Task: estimate the PET-OMat-S (machine-learned potential) result for TaTi2N3 (R32) (remark: without LO-TO splitting).
Answer: highest-frequency Γ mode without LO–TO splitting 592 cm⁻¹

Q: What does PET-OMAD-S (machine-learned potential) give for TiZrHfN$_{3}$ (P$\bar{6}$m2, No. 187) (-0.5% isotropic strain within the (0001) plane)?
A: The cell volume per atom is 10.7 A^3/atom.

As measured, CdS (P63mc) has a Young's modulus of 45 GPa. As measured, CdS (hexagonal, P63mc) has a shear modulus of 15 GPa (polycrystal, 293 K) and a Poisson's ratio of 0.38 (polycrystal, 293 K).
Task: estimate the PET-OMat-S+D3(BJ) (machine-learned potential) result for zinc-blende cadmium monosulfide.
Answer: Hill shear modulus 16.98 GPa, E$_{Hill}$ 46.39 GPa, elastic constant C$_{11}$ 70.25 GPa, elastic constant C$_{12}$ 51.46 GPa, elastic constant C$_{44}$ 25.23 GPa and ν$_{VRH}$ 0.366

Task: estimate the DFT (r2SCAN) result for SnSi7C8 (P3m1) (+1.2% biaxial strain in the (0001) plane).
Answer: theoretical lowest direct bandgap 2.968 eV

Task: estimate the DFT (r2SCAN) result for W3GeSi5 (Fmm2) (remark: doubtful: the average over energy may be far from the value at the Fermi level itself, and can even change the other way).
Answer: electronic density of states near the Fermi level (within about 0.2 eV) 0.073 states/eV per atom

Q: What does PW91 give for NbY$_{3}$O$_{7}$ (Cmmm, No. 65) (at 10 gigapascals) (remark: doubtful)?
A: The m$_{e}$* is 0.89 m_0.

Q: What does PET-OMat-S (machine-learned potential) give for InAl2N3 (Cmc21) (+0.75% uniaxial strain along [001])?
A: The strain energy per atom is 0.485 meV atom⁻¹ and the σ (uniaxial, tension positive) is 1.719 GPa.

In the lab, NiPS3 (C2/m) shows a band gap of 1.6 eV (monoclinic, approximate).
Q: What does HSEsol give for nickel hexathiohypodiphosphate (NiPS$_{3}$) (C2/m, No. 12)?
A: The theoretical band-gap energy is 2.65 eV.

Q: What does DFT (PBEsol) give for Zn$_{4}$ThC$_{4}$ (I4/m, No. 87) (remark: doubtful: the cell is unstable against strain in DFT)?
A: The elastic constant C$_{11}$ is 164.8 GPa, the elastic constant C$_{12}$ is 128.4 GPa, the elastic constant C$_{13}$ is 117.9 GPa, the elastic constant C$_{33}$ is 240.9 GPa and the elastic constant C$_{44}$ is 9.73 GPa.

Q: What does PET-MAD-S 1.6 (machine-learned potential) give for Sn$_{5}$C$_{3}$Ge$_{2}$ (P3m1, No. 156)?
A: The Hill shear modulus is 21.95 GPa, the E$_{Hill}$ is 56.74 GPa, the elastic constant C$_{11}$ is 113.6 GPa, the elastic constant C$_{12}$ is 54.84 GPa, the elastic constant C$_{13}$ is 18.16 GPa and the elastic constant C$_{33}$ is 50.95 GPa.

Experiment gives CrP (Pnma) a volume of 12.47 Å³/atom (diffraction).
Q: What does DFT (r2SCAN) give for MnP-type chromium(III) phosphide (Pnma, No. 62)?
A: The cell volume per atom is 12.0 A^3/atom.

Task: estimate the hybrid DFT (HSE06) result for Ga$_{7}$As$_{3}$Sb$_{4}$ (Cm, No. 8) (in the In$_{7}$As$_{3}$Sb$_{4}$ lattice).
Answer: theoretical band-gap energy 0.00 eV

Q: What does DFT (PBE) give for ordered MnP$_{0.5}$As$_{0.5}$ (Pmc2$_{1}$, No. 26) (+0.75% isotropic strain within the (001) plane)?
A: The electronic density of states near the Fermi level (within about 0.2 eV) is 0.508 states/eV per atom, the spin polarization near E$_{F}$ is -51.29 %, the max. atomic spin moment m$_{s}$ is 1.732 μB, the strain energy per atom is 1.094 meV atom⁻¹ and the mean in-plane stress σ$_{∥}$ (positive = tensile) is 2.014 GPa.

Q: What does MACE-MPA-0 (machine-learned potential) give for Ag$_{4}$Au (Ccce, No. 68)?
A: The enthalpy of formation is 0.16 eV atom⁻¹.

Task: estimate the DFT (LDA) result for Ti2PBr (P-6m2) (+1% biaxial strain in the (0001) plane).
Answer: theoretical band-gap energy 0.00 eV

Task: estimate the DFT (r2SCAN) result for AlCuC$_{2}$O$_{6}$ (R$\bar{3}$, No. 148) (remark: without LO-TO splitting).
Answer: highest-frequency Γ mode without LO–TO splitting 1433 cm⁻¹